First-principles data

## Heusler Co2FeIn [Fm-3m]
LDA results
mean atomic volume: 12 Å3/atom
expt.: volume = 11.67 Å³/atom (diffraction)

## Ge1 Ni2 Zr1 [P63/mmc], (0001)-plane biaxial strain: +1.6%
r2SCAN results
mean atomic volume: 15 Å3/atom

## C2HCl5 [Pnma]
r2SCAN+D4 results
mean atomic volume: 21 Å3/atom

## H1 K1 Se1 [P21/m]
PBEsol results
mean atomic volume: 25 Å3/atom